Simulation summary

According to PBEsol, SrPt3Ga2 [P6/mmm] has a product of resistivity and electron mean free path in the ab plane of 36.91 10⁻¹⁶ Ω m², an out-of-plane (c-axis) ρλ product of 7.178 10⁻¹⁶ Ω m², a Poisson's ratio (Hill) of 0.293, a longitudinal sound speed in the polycrystalline material of 4.354 km/s, a transverse elastic wave velocity in the polycrystal of 2.357 km/s and a Debye temperature from elastic constants of 298.5 K. According to optB86b-vdW, tetragonal Li2ScBS4 [No. 82] has a theoretical E_g^dir of 2.658 eV. According to HSE06, orthorhombic B4PAsSb2 [No. 25] (at 6 GPa) has a theoretical E_g^dir of 0.869 eV. According to LDA, B19 TiAu [No. 51] (+1.5% equibiaxial strain in (001)) has a density of states within about 0.2 eV of the Fermi energy of 1.255 states/eV per atom, an average electron speed at the Fermi level of 2.576 10⁵ m/s, a near-E_F spin polarization of 5.23 % and a largest on-site spin moment of 0.381 μB. Experimentally, unstrained TiAu (orthorhombic Pmma) has an ordered moment of 0.15 μB (for Ti, neutron diffraction). According to MACE-MPA-0 (machine-learned potential), orthorhombic Sr2ZnO3 [No. 62] has a bulk modulus B_0 of 82 GPa. According to vdW-DF2, rhombohedral LaPt2Ga [No. 166] has a density of states within about 0.2 eV of the Fermi energy of 0.540 states/eV per atom and an average electron speed at the Fermi level of 5.605 10⁵ m/s. At the r2SCAN level, Be2Zn3CdSe4Te2 [P1] (remark: doubtful) shows an orientationally averaged effective hole mass (harmonic average) of 0.316 m_0. According to r2SCAN+D3(BJ), tetragonal SrCa3S4 [No. 123] has a formation enthalpy of -2.55 eV atom⁻¹. At the HSE06 level, WNbC2 [P31m] shows a volume of 11.5 Å³ per atom. At the PBEsol level, monoclinic Zn7Se2Te5 [No. 12] (remark: without LO-TO splitting) shows a top zone-centre optical mode of 230 cm⁻¹. At the HSE06 level, cubic NbMo [No. 227] (remark: without LO-TO splitting) shows a top zone-centre optical mode of 266 cm⁻¹. At the r2SCAN level, trigonal K4SeSO6 [No. 156] (-2% equibiaxial strain in (0001)) shows a strain perpendicular to the (0001) plane of 2.134 %.